DFT results

PW91 gives LaPd<sub>2</sub>Si [R-3m, rhombohedral] an average volume per atom of 20.4 Å³ per atom. PBEsol predicts that simple cubic Bi [Pm-3m, cubic] has a K<sub>0</sub> of 55 GPa. In experiments on Bi (R-3m), the bulk modulus is 31.5 GPa (298 K, isothermal). PBEsol predicts that hexagonal Li<sub>3</sub>Sb (3 GPa) has an average volume per atom of 17.7 Å³ per atom. Experimentally, Li3Sb (P63/mmc) at ambient pressure has a volume of 19.88 Å³/atom (diffraction). PET-OMat-S+D3(BJ) (machine-learned potential) gives zinc-blende ZnSe [F-43m] a formation energy of -0.66 eV/atom. Experimentally, it has a formation enthalpy of -163 kJ/mol (298 K). rev-vdW-DF2 predicts that Hg2SO4 [P2/c] (-3% biaxial strain in the (001) plane, other dimensions held) has a hole conductivity effective mass (directional harmonic mean) of 0.494 m_0, a strain-induced change in total energy of 12.16 meV per atom and an average of the two in-plane principal stresses (tension taken as positive) of -3.553 GPa. PET-OMat-S (machine-learned potential) gives Ta3W2Ru5 [P2/m] (at 16 GPa) an average volume per atom of 14.8 Å³ per atom. PBE predicts that PbSnS2 [P3m1] (on the lattice of PbZnS2) has an average DOS within approximately ±0.2 eV of the Fermi level of 0.374 states/eV per atom and an average Fermi velocity of 3.828 10⁵ m/s. PBE predicts that HfTiSiGe [Pmm2, orthorhombic] has a formation energy of -0.45 eV/atom. PBE predicts that CSi<sub>3</sub> [R3m, rhombohedral] has a stiffness matrix element C13 of 96.98 GPa, a stiffness matrix element C33 of 296.2 GPa and a stiffness matrix element C44 of 57.20 GPa. PBEsol gives HfTa<sub>3</sub> [Cmmm, orthorhombic] (ε = +3% along [001], all other strain components zero) an average nearest-neighbor distance of 2.857 Å, a minimum first-shell coordination distance d<sub>min</sub> of Ta of 2.848 Å and a largest Ta–ligand distance in the first coordination shell of 3.481 Å. PBEsol gives Ta4O5S5 [P-1] a formation energy of -1.59 eV/atom. r2SCAN gives D88 Mo<sub>5</sub>Si<sub>3</sub> (-2% uniaxial deformation along [0001]) a unit-cell parameter a of 7.310 Å, a c-axis lattice parameter of 4.942 Å, a mass density of 8.189 g/cc, an average nearest-neighbor distance of 2.506 Å, a minimum first-shell coordination distance d<sub>min</sub> of Mo of 2.471 Å and a largest Mo–ligand distance in the first coordination shell of 3.086 Å. In experiments on unstrained Mo5Si3 (Mn5Si3 type, P63/mcm), a = 7.256, c = 4.982 Å (Nowotny phase). In experiments on unstrained Mo5Si3 (hexagonal, P63/mcm), the density is 8.17 g/cm³ (stabilized by carbon). SCAN gives Sr2AlTaO6 [P4/mmm] (+0.5% biaxial strain in the (001) plane) (remark: doubtful) a CBM effective mass of 0.43 m_0. revPBE gives TiO2 [P42nm] a hole conductivity effective mass (directional harmonic mean) of 2.894 m_0. Experiment gives TiO2 (anatase, I41/amd) a hole mass of 0.8 m_e (298 K). r2SCAN gives In<sub>3</sub>Ag<sub>5</sub>O<sub>4</sub> [C2/m, monoclinic] (remark: doubtful: it relaxed to a cell whose proportions differ from the given one's by over 8%) an average volume per atom of 19.2 Å³ per atom. PET-OMat-S (machine-learned potential) predicts that m-HfO<sub>2</sub> (under biaxial strain of +1.5% in the (001) plane) has a strain-induced change in total energy of 6.294 meV per atom and an average of the two in-plane principal stresses (tension taken as positive) of 5.736 GPa. PBE gives Mn3IrAl3Sn [P-6m2] (-2.4% biaxial strain in the (0001) plane) an average volume per atom of 13.8 Å³ per atom. PBEsol predicts that Ge<sub>2</sub>ZrTiO<sub>6</sub> [I4mm, tetragonal] (15 GPa) (remark: doubtful) has a minimum first-shell coordination distance d<sub>min</sub> of Ti of 1.746 Å and a largest Ti–ligand distance in the first coordination shell of 1.746 Å. MS2 gives Ag2MnSnS4 [I-42m] a highest spin magnetic moment among all atomic sites of 4.248 μB. AM05 gives GaN (under biaxial strain of +2% in the (0001) plane) an average volume per atom of 11.9 Å³ per atom. When unstrained GaN (P63mc) is measured, the volume is 11.52 Å³/atom (diffraction). PBEsol gives Mo [Im-3m] an average volume per atom of 15.3 Å³ per atom. Experiment gives Mo (Im-3m) a volume of 15.59 Å³/atom (diffraction). r2SCAN predicts that ferroelectric LiTaO3 [R3c] (+1.5% uniaxial strain along [11-20]) has a CBM effective mass of 0.97 m_0. PBE predicts that Zr<sub>2</sub>NbN<sub>3</sub> [Immm, orthorhombic] has a mass density of 7.527 g/cc, an average nearest-neighbor distance of 2.255 Å, a unit-cell parameter a of 3.209 Å, a b-axis lattice constant of 4.528 Å, a c-axis lattice parameter of 9.638 Å and a mean distance between the zirconium site and the 6 closest atoms of 2.266 Å. PBEsol gives MnIrGa<sub>2</sub> [P4/mmm, tetragonal] (+0.5% uniaxial deformation along [100]) a net spin moment of 0.58 μ_B/atom.